Calculations on GdGe30InSe8Te24 [Cm] with r2SCAN+rVV10 (remark: the magnetic order is undecided) yield a maximum atomic magnetic moment μ_max of 7.01 μ_B, a saturation magnetization of 0.05 T, a magnitude of the spin polarisation of the Fermi-level density of states of 4 % and an energy advantage of parallel spin alignment over the best alternative arrangement of 0.0 meV per magnetic atom.
Calculations on C2TaV [I4_1/amd] with r2SCAN yield a maximum atomic magnetic moment μ_max of 0.82 μ_B, a saturation magnetization of 0.00 T, a magnitude of the spin polarisation of the Fermi-level density of states of 0.00 % and an energy advantage of parallel spin alignment over the best alternative arrangement of -54 meV per magnetic atom.
As measured, FeAsO4 (P21/c) has an ordered moment of 4.01 μB (for Fe, 4.2 K, time-of-flight neutron powder diffraction). With HSE06, we obtain for ferric arsenate [P3_121] a maximum atomic magnetic moment μ_max of 3.87 μ_B, a saturation magnetization of 0.00 T and an energy advantage of parallel spin alignment over the best alternative arrangement of -14 meV per magnetic atom.
Calculations on Bi2LaMn [P4/nmm] with r2SCAN (remark: the magnetic order is undecided) yield a maximum atomic magnetic moment μ_max of 4.27 μ_B, a saturation magnetization of 0.00 T, a magnitude of the spin polarisation of the Fermi-level density of states of 0.00 % and an energy advantage of parallel spin alignment over the best alternative arrangement of -1 meV per magnetic atom.
Calculations on barium nickel tantalate [P-3m1] with r2SCAN+U yield a maximum atomic magnetic moment μ_max of 1.74 μ_B, a saturation magnetization of 0.00 T and an energy advantage of parallel spin alignment over the best alternative arrangement of -1 meV per magnetic atom.
With r2SCAN, we obtain for C2Y2Zr [P-3m1] (remark: the magnetic order is undecided) a maximum atomic magnetic moment μ_max of 0.03 μ_B, a saturation magnetization of 0.05 T and a magnitude of the spin polarisation of the Fermi-level density of states of 14 %.
With r2SCAN+U, we obtain for BiNi2O6P [Cmcm] a maximum atomic magnetic moment μ_max of 1.69 μ_B, a saturation magnetization of 0.00 T and an energy advantage of parallel spin alignment over the best alternative arrangement of -12 meV per magnetic atom.
Calculations on CsO2V [P2_12_12_1] with r2SCAN+U yield a maximum atomic magnetic moment μ_max of 1.36 μ_B, a saturation magnetization of 0.00 T and an energy advantage of parallel spin alignment over the best alternative arrangement of -15 meV per magnetic atom.
Calculations on CoNdSi [P4/nmm] with r2SCAN+rVV10 (remark: 4f moments left out) yield a maximum atomic magnetic moment μ_max of 0.86 μ_B, a saturation magnetization of 0.00 T, a magnitude of the spin polarisation of the Fermi-level density of states of 0.00 % and an energy advantage of parallel spin alignment over the best alternative arrangement of -10 meV per magnetic atom.
With r2SCAN+U, we obtain for Ag2NiO2 [R-3m] a maximum atomic magnetic moment μ_max of 1.43 μ_B, a saturation magnetization of 0.00 T, a magnitude of the spin polarisation of the Fermi-level density of states of 0.00 % and an energy advantage of parallel spin alignment over the best alternative arrangement of -7 meV per magnetic atom.
With r2SCAN+U, we obtain for Co7Mo8O48PtSr16 [P-1] a maximum atomic magnetic moment μ_max of 2.61 μ_B, a saturation magnetization of 0.03 T and an energy advantage of parallel spin alignment over the best alternative arrangement of -9 meV per magnetic atom.
With r2SCAN, we obtain for Al3Co2La [P6/mmm] (remark: the magnetic order is undecided) a maximum atomic magnetic moment μ_max of 1.40 μ_B, a saturation magnetization of 0.32 T and a magnitude of the spin polarisation of the Fermi-level density of states of 37 %.
Calculations on Co2Ni9 [Cmcm] with r2SCAN yield a maximum atomic magnetic moment μ_max of 2.03 μ_B, a saturation magnetization of 1.03 T, a magnitude of the spin polarisation of the Fermi-level density of states of 71 % and an energy advantage of parallel spin alignment over the best alternative arrangement of 22 meV per magnetic atom.
Calculations on O4RbTi2 [P-1] with r2SCAN yield a maximum atomic magnetic moment μ_max of 0.45 μ_B, a saturation magnetization of 0.00 T and an energy advantage of parallel spin alignment over the best alternative arrangement of -5 meV per magnetic atom.
Calculations on Fe2MnNi [P4/mmm] with r2SCAN yield a maximum atomic magnetic moment μ_max of 3.56 μ_B, a saturation magnetization of 2.39 T, a magnitude of the spin polarisation of the Fermi-level density of states of 47 % and an energy advantage of parallel spin alignment over the best alternative arrangement of 19 meV per magnetic atom.
Calculations on HN5UY2Zr [P1] with r2SCAN yield a maximum atomic magnetic moment μ_max of 1.18 μ_B, a saturation magnetization of 0.00 T, a magnitude of the spin polarisation of the Fermi-level density of states of 0.00 % and an energy advantage of parallel spin alignment over the best alternative arrangement of -8 meV per magnetic atom.
With r2SCAN, we obtain for Cu18Ga8GdIn9O36 [P3m1] (remark: the magnetic order is undecided) a maximum atomic magnetic moment μ_max of 6.84 μ_B.
With r2SCAN, we obtain for Al2Co3Rh3 [P4/mmm] (remark: the magnetic order is undecided) a maximum atomic magnetic moment μ_max of 2.15 μ_B, a saturation magnetization of 0.78 T, a magnitude of the spin polarisation of the Fermi-level density of states of 70 % and an energy advantage of parallel spin alignment over the best alternative arrangement of 2.2 meV per magnetic atom.
Calculations on Mg12TcTe16Zn3 [I-43m] with r2SCAN (remark: the magnetic order is undecided) yield a maximum atomic magnetic moment μ_max of 3.57 μ_B, a saturation magnetization of 0.06 T and an energy advantage of parallel spin alignment over the best alternative arrangement of -1 meV per magnetic atom.
With r2SCAN, we obtain for B6Fe21Mn2 [Fm-3m] (remark: the magnetic order is undecided) a maximum atomic magnetic moment μ_max of 3.81 μ_B, a saturation magnetization of 1.61 T, a magnitude of the spin polarisation of the Fermi-level density of states of 29 % and an energy advantage of parallel spin alignment over the best alternative arrangement of -11 meV per magnetic atom.
Calculations on Rb6Cu3Mn2TaSe4S8 [Fddd] with r2SCAN (remark: the magnetic order is undecided) yield a maximum atomic magnetic moment μ_max of 2.22 μ_B, a saturation magnetization of 0.07 T and an energy advantage of parallel spin alignment over the best alternative arrangement of 1 meV per magnetic atom.
With r2SCAN, we obtain for Ca4Ni13 [R-3m] (remark: the magnetic order is undecided) a maximum atomic magnetic moment μ_max of 0.58 μ_B, a saturation magnetization of 0.00 T, a magnitude of the spin polarisation of the Fermi-level density of states of 0.00 % and an energy advantage of parallel spin alignment over the best alternative arrangement of -1 meV per magnetic atom.
Calculations on manganese disilicide [I4/mmm] with r2SCAN yield a maximum atomic magnetic moment μ_max of 1.43 μ_B, a saturation magnetization of 0.00 T, a magnitude of the spin polarisation of the Fermi-level density of states of 0.00 % and an energy advantage of parallel spin alignment over the best alternative arrangement of -19 meV per magnetic atom.
Calculations on NbScSi [P4/nmm] with r2SCAN (remark: the magnetic order is undecided) yield a maximum atomic magnetic moment μ_max of 0.25 μ_B, a saturation magnetization of 0.12 T, a magnitude of the spin polarisation of the Fermi-level density of states of 16 % and an energy advantage of parallel spin alignment over the best alternative arrangement of 3 meV per magnetic atom.